First-principles data

Compound  Space group  Case  Theory  Remark  Result  measured
B2 caesium iodide  -  -  PW91  -  cell volume per atom 50.5 Å³ per atom  volume = 47.62 Å³/atom (diffraction)
InTe  P-6m2  +1.5% biaxial strain in the (0001) plane  PBE+D4  -  frequency of the lowest Γ-point optical mode (negative values denote imaginary frequencies) 11.73 cm^-1  -
Ni3CoSi8  Pmmm, no. 47  -  DFT (PBEsol)  -  density of states within about 0.4 eV of the Fermi energy 0.197 states/eV per atom  -
Ga5In3TeSe7  Cm, no. 8  -  SCAN  -  theoretical minimum direct band gap 0.756 eV  -
vanadium metal  Im-3m, no. 229  -  DFT (PBEsol)  -  elastic Debye temperature θD 344.0 K  Debye temperature = 399 K (compiled low-temperature limit)
Al2B2N3Sb  P3m1, no. 156  at 15 gigapascals  r2SCAN meta-GGA  -  density of states within about 0.2 eV of the Fermi energy 0.147 states/eV per atom  -
Sn2CuAuAg4  Amm2, no. 38  constrained to the Ni4AuCuSn2 lattice  DFT (PBE)  -  density of states within about 0.2 eV of the Fermi energy 0.226 states/eV per atom  -
CaAl2ZrSe6  I-42m  -  SevenNet-0 (machine-learned potential)  -  cell volume per atom 22.5 Å³ per atom  -
ZnGeCrO4  Pnma, no. 62  -  r2SCAN meta-GGA  -  net spin moment 0.56 μB per atom  -
Al2Ni  P-3m1, no. 164  -  MS2  doubtful  avg. Fermi velocity vF 5.844 10⁵ m/s  -
ε-iron monosilicide  P213, no. 198  +1% equibiaxial strain in (111)  DFT (PBE)  -  strain energy Es 3.084 meV/atom; mean in-plane stress σ∥ (positive = tensile) 4.572 GPa  -
Ag3AsSe3  R3c, no. 161  +1% equibiaxial strain in (0001)  DFT (PBEsol)  -  cell volume per atom 22.4 Å³ per atom  unstrained Ag3AsSe3 (R3c): volume = 23.06 Å³/atom (diffraction)
FeRbCl3  P63/mmc, no. 194  -1% equibiaxial strain in (0001)  DFT (PBEsol)  -  net spin moment 0.80 μB per atom  -
β-bismuth(I) iodide  -  -  r2SCAN+D3(BJ)  -  theoretical minimum direct band gap 0.982 eV  band gap = 0.12 eV (at 316 K, by angle-resolved photoemission, on a single crystal)
Pd4GeSi  Pmmn, no. 59  at 6 gigapascals  r2SCAN meta-GGA  -  cell length a 4.276 angstrom; lattice parameter b 5.519 angstrom; c 7.165 angstrom; density 10.34 g/cm^3; average nearest-neighbor distance 2.486 angstrom; minimum first-shell distance around Pd 2.384 angstrom  -
zirconium(IV) silicate  F-43m, no. 216  -  HSE06@PBE  -  theoretical minimum direct band gap 6.455 eV  -
AuTi3La2Si4  P-4m2, no. 115  -  SevenNet-0 (machine-learned potential)  -  elastic stiffness coefficient c44 37.75 GPa  -
Hg5S4Se  R3m, no. 160  at 6 gigapascals  PET-OMat-S (machine-learned potential)  -  cell volume per atom 25.1 Å³ per atom  -
ScLuO3  P3m1  -  r2SCAN meta-GGA  -  hole effective mass (harmonic mean over directions) 0.928 m0  -
Mo2S3Se  P3m1, no. 156  uniaxial strain ∥ [1-100]: +3.6%  GW (G0W0@PBE)  -  theoretical bandgap 0.98 eV  Mo2S3Se (alloy, P63/mmc): optical gap = 1.79 eV (1 layer, photoluminescence)
NbIrCoAl  P4mm  -  SevenNet-0 (machine-learned potential)  -  arithmetic mean of the Voigt and Reuss shear moduli 43.65 GPa; modulus of elasticity (Hill average) 124.6 GPa; elastic stiffness coefficient c11 315.1 GPa; elastic stiffness coefficient c12 268.2 GPa; elastic stiffness coefficient c13 271.9 GPa; elastic stiffness coefficient c33 331.0 GPa  -
Ti2ZrHfO8  C2/m, no. 12  (100) plane strained biaxially by +1%, remaining dimensions unchanged  DFT (PBEsol)  -  hole effective mass (harmonic mean over directions) 2.020 m0; strain energy Es 3.383 meV/atom; mean in-plane stress σ∥ (positive = tensile) 5.116 GPa  -
FeBa2I6  Fm-3m, no. 225  -  DFT-LDA  doubtful  theoretical minimum direct band gap 0.395 eV  -
gadolinium orthogallate  R3c, no. 161  -  r2SCAN meta-GGA  -  net spin moment 1.40 μB per atom  -
BiLaLi2S4  C2/m, no. 12  -  mBJ  doubtful  hole effective mass (harmonic mean over directions) 0.966 m0  -
B3N2P  Imm2, no. 44  uniaxial strain ∥ [100]: +1.6%  DFT (PBE)  -  electron effective mass m* 0.33 m0  -
Zr2PbBaO6  Pmm2, no. 25  -  MACE-MPA-0+D3(BJ) (machine-learned potential)  -  arithmetic mean of the Voigt and Reuss shear moduli 69.82 GPa; modulus of elasticity (Hill average) 180.8 GPa; isotropic Poisson ratio (VRH) 0.294; aggregate compressional wave velocity VP 5.909 km/s; vt (polycrystal) 3.190 km/s; elastic Debye temperature θD 429.1 K  -
Ge3Si  P-4m2, no. 115  -  B3PW91  -  theoretical bandgap 1.36 eV  -
GaBP2  P3m1, no. 156  -  revPBE  -  cell volume per atom 16.6 Å³ per atom  -
MoWO6  C2/m, no. 12  -  DFT (PBE)  -  enthalpy of formation -2.01 eV per atom  -
indium orthovanadate  Cmmm, no. 65  -  LAK  -  electron effective mass m* 0.98 m0  -
NbCd3  Pm-3m  -  PET-OMat-S (machine-learned potential)  -  arithmetic mean of the Voigt and Reuss shear moduli 56.16 GPa; modulus of elasticity (Hill average) 143.3 GPa; elastic stiffness coefficient c11 151.6 GPa; elastic stiffness coefficient c12 84.20 GPa; elastic stiffness coefficient c44 79.09 GPa; isotropic Poisson ratio (VRH) 0.276  -